First-principles data

PBEsol run on chromium rhenium sulfide (CrReS6) (P4/m, No. 83) finished: lattice constant a = 5.819 Å, lattice constant c = 4.468 Å, density = 4.725 g/cm³, mean distance to the nearest neighbour = 2.162 Å, shortest distance from Re to its first shell of neighbours = 2.234 Å, longest distance from Re to its first shell of neighbours = 2.335 Å
PBE run on Al3Y2BN6 (Cm, No. 8) finished: lattice constant a = 12.27 Å, lattice constant b = 3.172 Å, lattice constant c = 7.683 Å, density = 3.933 g/cm³, mean distance to the nearest neighbour = 1.840 Å, β of the conventional cell = 92.79 °
PBEsol run on WTiSi2 (Pmc21), +1% uniaxial strain along [001] finished: lattice constant a = 3.901 Å, lattice constant b = 4.811 Å, lattice constant c = 6.052 Å, density = 8.417 g/cm³, mean distance to the nearest neighbour = 2.478 Å, shortest distance from W to its first shell of neighbours = 2.504 Å
PBEsol run on InAl3B2N6 (P1, No. 1) finished: lattice constant a = 4.761 Å, lattice constant b = 5.201 Å, lattice constant c = 5.216 Å, density = 4.465 g/cm³, mean distance to the nearest neighbour = 1.712 Å
PBEsol run on full-Heusler GaMnCo2, external pressure of 4 GPa finished: lattice constant a = 5.600 Å, density = 9.173 g/cm³, mean distance to the nearest neighbour = 2.425 Å, shortest distance from Mn to its first shell of neighbours = 2.425 Å, longest distance from Mn to its first shell of neighbours = 2.425 Å, change in volume = -1.744 % [experiment: GaMnCo2 (L21 full Heusler, Fm-3m) at ambient pressure: a = 5.77 Å (300 K, powder XRD)]
r²SCAN run on barium ruthenium niobium oxide (Ba2RuNbO6) (P4/mmm, No. 123) finished: lattice constant a = 4.074 Å, lattice constant c = 8.073 Å, density = 6.998 g/cm³, mean distance to the nearest neighbour = 2.160 Å, shortest distance from O to its first shell of neighbours = 1.958 Å, longest distance from O to its first shell of neighbours = 2.078 Å
PBEsol run on Ge2N2O (Cc, No. 9), under uniaxial strain of +1% in the [010] direction finished: lattice constant a = 9.852 Å, lattice constant b = 5.485 Å, lattice constant c = 5.926 Å, density = 4.651 g/cm³, mean distance to the nearest neighbour = 1.815 Å, shortest distance from Ge to its first shell of neighbours = 1.795 Å
r²SCAN run on strontium indium vanadium oxide (Sr2InVO6) (Fm-3m, No. 225) finished: lattice constant a = 7.973 Å, density = 5.726 g/cm³, mean distance to the nearest neighbour = 2.085 Å, shortest distance from V to its first shell of neighbours = 1.870 Å, longest distance from V to its first shell of neighbours = 1.870 Å
PBEsol run on SiGe (P3m1, No. 156), (0001)-plane biaxial strain: +0.75% finished: lattice constant a = 3.962 Å, lattice constant c = 9.580 Å, density = 3.853 g/cm³, mean distance to the nearest neighbour = 2.391 Å, shortest distance from Si to its first shell of neighbours = 2.347 Å, longest distance from Si to its first shell of neighbours = 2.420 Å
PBE run on tantalum tungsten platinum silicide (Ta2WPtSi4) (Pm, No. 6) finished: lattice constant a = 4.745 Å, lattice constant b = 4.181 Å, lattice constant c = 6.198 Å, density = 11.67 g/cm³, mean distance to the nearest neighbour = 2.503 Å, β of the conventional cell = 99.17 °
PBE run on Na-Pd-In compound NaPdIn (F-43m, No. 216), external pressure of 1.5 GPa finished: lattice constant a = 6.499 Å, density = 5.910 g/cm³, mean distance to the nearest neighbour = 2.814 Å, mean distance from the Na site to its 4 nearest neighbours = 2.814 Å
PBE run on Fe-Co compound Fe13Co3 (P4/mmm, No. 123), (001)-plane biaxial strain: -3% finished: lattice constant a = 5.532 Å, lattice constant c = 5.915 Å, density = 8.283 g/cm³, mean distance to the nearest neighbour = 2.449 Å, shortest distance from Fe to its first shell of neighbours = 2.446 Å, longest distance from Fe to its first shell of neighbours = 2.458 Å
PBEsol run on Al3As2Sb (P3m1, No. 156), under uniaxial strain of +0.75% in the [1-100] direction finished: lattice constant a = 4.140 Å, lattice constant c = 20.36 Å, density = 3.895 g/cm³, mean distance to the nearest neighbour = 2.506 Å, shortest distance from As to its first shell of neighbours = 2.470 Å, longest distance from As to its first shell of neighbours = 2.511 Å
rVV10 run on YPbAsI2 (P-6m2) finished: lattice constant a = 4.645 Å, lattice constant c = 11.95 Å, density = 4.645 g/cm³, mean distance to the nearest neighbour = 3.095 Å
PBE run on InGaP2 (R3m), -2% biaxial strain in the (0001) plane finished: lattice constant a = 3.971 Å, lattice constant c = 40.26 Å, density = 4.465 g/cm³, mean distance to the nearest neighbour = 2.431 Å, shortest distance from In to its first shell of neighbours = 2.501 Å, longest distance from In to its first shell of neighbours = 2.571 Å
r²SCAN run on GaB5As6 (Pmm2, No. 25), under uniaxial strain of -3% in the [001] direction finished: lattice constant a = 3.494 Å, lattice constant b = 10.59 Å, lattice constant c = 4.795 Å, density = 5.367 g/cm³, mean distance to the nearest neighbour = 2.094 Å, shortest distance from As to its first shell of neighbours = 2.045 Å
PBE run on hafnium tin selenide (Hf2SnSe6) (Immm, No. 71) finished: lattice constant a = 4.869 Å, lattice constant b = 6.812 Å, lattice constant c = 13.33 Å, density = 7.130 g/cm³, mean distance to the nearest neighbour = 2.795 Å, shortest distance from Se to its first shell of neighbours = 2.723 Å
PBE run on Sm-Fe-Ga compound Sm2Fe15Ga2 (R-3m, No. 166) finished: lattice constant a = 8.444 Å, lattice constant c = 12.53 Å
PBEsol run on LaYRu6Sn4 (P6/mmm) finished: lattice constant a = 5.686 Å, lattice constant c = 8.274 Å, density = 9.383 g/cm³, mean distance to the nearest neighbour = 2.745 Å
rev-vdW-DF2 run on cadmium lead oxide (CdPbO2) (P4mm, No. 99), external pressure of 6 GPa finished: lattice constant a = 4.212 Å, lattice constant c = 3.494 Å, density = 9.420 g/cm³, mean distance to the nearest neighbour = 2.256 Å, shortest distance from Cd to its first shell of neighbours = 2.209 Å, longest distance from Cd to its first shell of neighbours = 2.209 Å
PBE+U run on europium iridium germanide (Eu3Ir4Ge4) (I-43m, No. 217) finished: lattice constant a = 7.746 Å [experiment: a = 7.658 Å (diffraction)]
PBE+D3(BJ) run on In5Ga3Se6S2 (P3m1), -1.6% uniaxial strain along [0001] finished: lattice constant a = 3.899 Å, lattice constant c = 32.16 Å, density = 5.181 g/cm³, mean distance to the nearest neighbour = 2.553 Å, shortest distance from Ga to its first shell of neighbours = 2.443 Å, longest distance from Ga to its first shell of neighbours = 2.615 Å
PBEsol run on PdNi6Al (P4/mmm), -0.8% biaxial strain in the (001) plane finished: lattice constant a = 3.533 Å, lattice constant c = 7.143 Å, density = 9.041 g/cm³, mean distance to the nearest neighbour = 2.484 Å, shortest distance from Pd to its first shell of neighbours = 2.499 Å, longest distance from Pd to its first shell of neighbours = 2.545 Å
PBE run on barium strontium niobium oxide (BaSrNb2O6) (Fm-3m, No. 225) finished: lattice constant a = 8.177 Å, density = 6.157 g/cm³, mean distance to the nearest neighbour = 2.214 Å, shortest distance from Nb to its first shell of neighbours = 2.044 Å, longest distance from Nb to its first shell of neighbours = 2.044 Å
PBEsol run on Hf2ZrC3 (P-3m1) finished: lattice constant a = 3.272 Å, lattice constant c = 8.014 Å, density = 10.82 g/cm³, mean distance to the nearest neighbour = 2.309 Å
PBE run on TiWO5 (Amm2) finished: lattice constant a = 3.787 Å, lattice constant b = 3.825 Å, lattice constant c = 12.84 Å, density = 5.564 g/cm³, mean distance to the nearest neighbour = 1.896 Å, shortest distance from W to its first shell of neighbours = 1.823 Å
r²SCAN run on GeSb2S2Te2 (Cm, No. 8) finished: lattice constant a = 13.46 Å, lattice constant b = 5.855 Å, lattice constant c = 11.99 Å, density = 4.905 g/cm³, mean distance to the nearest neighbour = 2.554 Å, β of the conventional cell = 114.4 °
PBEsol run on 14H-carborundum (P3m1, No. 156) finished: lattice constant a = 3.079 Å, lattice constant c = 35.24 Å, density = 3.223 g/cm³, mean distance to the nearest neighbour = 1.885 Å, shortest distance from Si to another atom = 1.884 Å [experiment: a = 3.08, c = 35.277 Å (diffraction); SiC (4H, P63mc): density 3.16 g/cm³]
PBE run on Cd6S3Se2Te (P4/mmm, No. 123) finished: lattice constant a = 4.034 Å, lattice constant c = 17.10 Å, density = 6.301 g/cm³, mean distance to the nearest neighbour = 2.789 Å, shortest distance from S to its first shell of neighbours = 2.792 Å, longest distance from S to its first shell of neighbours = 2.960 Å
PBE run on TaOS (Cmmm, No. 65), external pressure of 8 GPa finished: lattice constant a = 6.684 Å, lattice constant b = 8.465 Å, lattice constant c = 3.172 Å, density = 8.474 g/cm³, mean distance to the nearest neighbour = 2.166 Å
PBE run on ScAlGa2N4 (R3m), +0.8% biaxial strain in the (0001) plane finished: lattice constant a = 3.068 Å, lattice constant c = 29.51 Å, density = 5.539 g/cm³, mean distance to the nearest neighbour = 2.136 Å, shortest distance from Al to its first shell of neighbours = 2.101 Å, longest distance from Al to its first shell of neighbours = 2.107 Å
PBE run on indium gallium arsenide (In2GaAs3) (Imm2, No. 44), (001)-plane biaxial strain: +1% finished: lattice constant a = 4.309 Å, lattice constant b = 12.93 Å, lattice constant c = 5.981 Å, density = 5.223 g/cm³, mean distance to the nearest neighbour = 2.567 Å, shortest distance from As to its first shell of neighbours = 2.507 Å